| Compound | Symmetry | Case | Theory | Remark | Result | expt. |
|---|---|---|---|---|---|---|
| Ba1 Mg1 Pd2 Zn2 | P-3m1, no. 164 | under biaxial strain of +0.5% in the (11-20) plane | GGA-PBEsol | - | lowest optical phonon at the zone centre (negative if imaginary) 60.40 cm⁻¹ | - |
| Al1 Ga4 Sb6 Sc1 | P3m1, no. 156 | - | DD-RSH-CAM | - | calculated band gap 0.90 eV | - |
| Sc4Nb3VSi4 | I-42m | - | GGA-PBEsol | - | energy of formation -0.67 eV/atom | - |
| As2 Nb3 P2 Ta1 | Cm, no. 8 | under biaxial strain of -1.2% in the (001) plane | r²SCAN | - | volume 16.5 Å³/atom | - |
| Mo2 Ta3 | I4/mmm, no. 139 | - | GGA-PBEsol | without LO-TO splitting | top optical phonon 233 cm-1 | - |
| YIn4P5 | I-4m2 | - | r²SCAN | - | mean electron mass 0.12 m_e | - |
| Au1 O4 P1 | I-4, no. 82 | - | r²SCAN | doubtful: two programs disagree under PBEsol | hole mass (harmonic mean over directions) 3.127 m_e | - |
| HfZrAl | Pm | - | HSE | - | volume 20.8 Å³/atom | - |
| tetragonal perovskite SrRuO3 | I4/mcm, no. 140 | (110) biaxial strain, ε∥ = +1%, ε⊥ = 0 | WC | - | net moment 0.32 μB/atom | unstrained SrRuO3 (perovskite): saturation moment per atom 0.32 μB (approximate, ground state) |
| Al1 As1 Ga2 In1 Sb3 | Cm, no. 8 | - | PET-OMAD-S+D3(BJ) (machine-learned potential) | - | energy of formation -0.09 eV/atom | - |
| CuAu-ordered GaAlN2 | P-4m2, no. 115 | at 3 GPa | r²SCAN | - | lattice constant a 3.126 Å; lattice constant c 4.403 Å; density 4.814 g/cm³; mean distance to the nearest neighbour 1.897 Å; shortest distance from Al to its first shell of neighbours 1.882 Å; longest distance from Al to its first shell of neighbours 1.882 Å | - |
| Ba1 Cd1 O6 Se2 | R-3, no. 148 | - | SevenNet-0+D3(BJ) (machine-learned potential) | - | volume 16.7 Å³/atom | Ba1 Cd1 O6 Se2 (Pnma): volume 16.10 Å³/atom (273 K, diffraction) |
| Ni1 Si3 Ta1 Zr1 | Amm2, no. 38 | - | GGA-PBEsol | - | lowest optical phonon at the zone centre (negative if imaginary) 128.0 cm⁻¹ | - |
| Ba1 Ge1 In1 Zn2 | Imm2, no. 44 | - | r²SCAN | - | phonon-limited resistivity at 300 K 28.3 μΩ cm | - |
| delta-AuSn | P63/mmc | +0.5% uniaxial strain along [11-20] | SOGGA | doubtful: the k-mesh, or the interpolation on it, may be too coarse | volume 22.2 Å³/atom | unstrained AuSn (P63/mmc): volume 22.35 Å³/atom (diffraction) |
| C2 Cu1 Na1 | P4/mmm, no. 123 | - | GGA-PBEsol | - | energy of formation 0.42 eV/atom | - |